1. platinum (No. 225): rev-vdW-DF2 mean atomic volume 15.4 Å³/atom [lab value: volume = 15.08 Å³/atom (diffraction)]
2. T2-Al2C2Mg: DFT-PBE mean atomic volume 11.6 Å³/atom [lab value: volume = 11.49 Å³/atom (298 K, diffraction)]
3. MgZnO2 (P-4m2), +1% biaxial strain in the (100) plane: CHGNet 0.3.0 (machine-learned potential) mean atomic volume 12.5 Å³/atom
4. antifluorite dirubidium selenide (No. 225): DFT-PBE mean atomic volume 44.6 Å³/atom [lab value: volume = 42.97 Å³/atom (diffraction)]
5. LiScS2 (R-3m): optB88-vdW mean atomic volume 18.0 Å³/atom
6. ZrHfNb2N4 (P-6m2): DFT-PBEsol mean atomic volume 11.0 Å³/atom
7. L12 trinickel silicide, at 6 GPa: DFT-PBEsol mean atomic volume 10.1 Å³/atom
8. zinc-blende BP (F-43m), -1.5% biaxial strain in the (111) plane: PET-MAD-S 1.6 (machine-learned potential) mean atomic volume 11.4 Å³/atom [lab value: unstrained BP (F-43m): volume = 11.68 Å³/atom (diffraction)]
9. NiAs-type SnCu (P63/mmc), +2% uniaxial strain along [0001]: DFT-r2SCAN mean atomic volume 18.8 Å³/atom [lab value: unstrained SnCu (P63/mmc): volume = 19.33 Å³/atom (diffraction)]
10. β-trilithium antimonide, at 3 GPa: PBE+D3(BJ) mean atomic volume 15.1 Å³/atom [lab value: Li3Sb (Fm-3m) at ambient pressure: volume = 17.75 Å³/atom (diffraction)]
11. caesium iodide (No. 225): DFT-PBEsol mean atomic volume 55.9 Å³/atom [lab value: CsI (Pm-3m): volume = 47.62 Å³/atom (diffraction)]
12. zincblende zinc monoselenide (No. 216), -1.5% biaxial strain in the (001) plane: DFT-PBEsol mean atomic volume 22.1 Å³/atom [lab value: unstrained ZnSe (F-43m): volume = 22.55 Å³/atom (diffraction)]
13. wurtzite indium mononitride (No. 186), +2.4% biaxial strain in the (0001) plane: DFT-PBE mean atomic volume 16.6 Å³/atom [lab value: unstrained InN (P63mc): volume = 15.39 Å³/atom (diffraction)]
14. molybdenum (No. 229), at 5 GPa: DFT-r2SCAN mean atomic volume 15.4 Å³/atom [lab value: Mo (Im-3m) at ambient pressure: volume = 15.58 Å³/atom (diffraction)]
15. CsCl-type ZnZr: DFT-PBEsol mean atomic volume 17.9 Å³/atom [lab value: volume = 18.56 Å³/atom (diffraction)]
16. hexagonal ReB2 (P63/mmc), +1% uniaxial strain along [0001]: DFT-r2SCAN mean atomic volume 9.1 Å³/atom [lab value: unstrained ReB2 (P63/mmc): volume = 9.08 Å³/atom (diffraction)]
17. PbYZn (No. 216): DFT-PBEsol mean atomic volume 24.4 Å³/atom
18. P2Sc (No. 191): DFT-PBEsol mean atomic volume 16.1 Å³/atom
19. alpha-aluminum trihydride, at 5 GPa: DFT-PBE mean atomic volume 7.5 Å³/atom [lab value: AlH3 (Pnnm) at ambient pressure: volume = 9.52 Å³/atom (293 K, diffraction)]
20. rutile GeO2 (P42/mnm): DFT-r2SCAN mean atomic volume 9.4 Å³/atom [lab value: volume = 9.22 Å³/atom (diffraction)]
21. B3 aluminium antimonide, -1.5% uniaxial strain along [110]: DFT-PBEsol mean atomic volume 28.9 Å³/atom [lab value: unstrained AlSb (F-43m): volume = 28.86 Å³/atom (diffraction)]
22. AlB2-type ScB2 (P6/mmm): DFT-PBE mean atomic volume 10.0 Å³/atom [lab value: volume = 10.08 Å³/atom (diffraction)]
23. anatase TiO2 (I41/amd), +1% biaxial strain in the (001) plane: Buckingham (force field) mean atomic volume 11.5 Å³/atom [lab value: unstrained TiO2 (I41/amd): volume = 11.37 Å³/atom (298 K, diffraction)]
24. CuRh (No. 156): DFT-r2SCAN mean atomic volume 12.8 Å³/atom